[hybrid DFT (HSE06)] strontium gold germanide (Sr2Au3Ge) (R-3m): mean atomic volume = 23.0 Å³ per atom
[rMS-RPBEl] molybdenum nitride (Mo3N) (P-6m2): mean atomic volume = 13.0 Å³ per atom
[r2SCAN+SOC] Cd2HgSnS4 (Pmm2): mean atomic volume = 27.4 Å³ per atom
[MACE-MPA-0+D3(BJ) (machine-learned potential)] CaBiAsO6 (P312), +1% biaxial strain in the (11-20) plane: mean atomic volume = 13.4 Å³ per atom
[DFT-LDA] stannite Cu2HgSnTe4, under biaxial strain of +2.25% in the (001) plane: mean atomic volume = 28.8 Å³ per atom
[DFT (r2SCAN)] TeO3 (R-3c): mean atomic volume = 11.5 Å³ per atom [lab value: volume = 11.35 Å³/atom (diffraction)]
[SCAN+rVV10] SiTe (Cmc21): mean atomic volume = 28.6 Å³ per atom
[PET-OMat-S (machine-learned potential)] BaAsH (P21/m): mean atomic volume = 26.8 Å³ per atom
[GFN1-xTB (tight binding)] zinc-blende AlAs (F-43m): mean atomic volume = 21.7 Å³ per atom [lab value: volume = 22.67 Å³/atom (diffraction)]
[r2SCAN-L] LaAu2Zn2 intermetallic (I4/mmm), [001] axis strained uniaxially by +1%: mean atomic volume = 21.1 Å³ per atom
[DFT (PBEsol)] Pt2ZnGa2 intermetallic (P-3m1): mean atomic volume = 16.0 Å³ per atom
[HSE06+D3(BJ)] InAsS3 (C2/m): mean atomic volume = 21.4 Å³ per atom
[PET-OMat-S (machine-learned potential)] NiAs-type IrSn (P63/mmc): mean atomic volume = 19.9 Å³ per atom [lab value: volume = 19.05 Å³/atom (diffraction)]
[DFT (PBEsol)] ordered Sr0.5Ca0.5PbTe0.5S1.5 (Pm): mean atomic volume = 27.5 Å³ per atom
[r2SCAN+SOC] zirconium indium nitride (Zr2InN) (P63/mmc): mean atomic volume = 17.5 Å³ per atom
[r2SCAN+rVV10] zirconium manganese oxide (ZrMn2O6) (P-31m), under 7.5 GPa pressure (remark: not the ground state): mean atomic volume = 10.0 Å³ per atom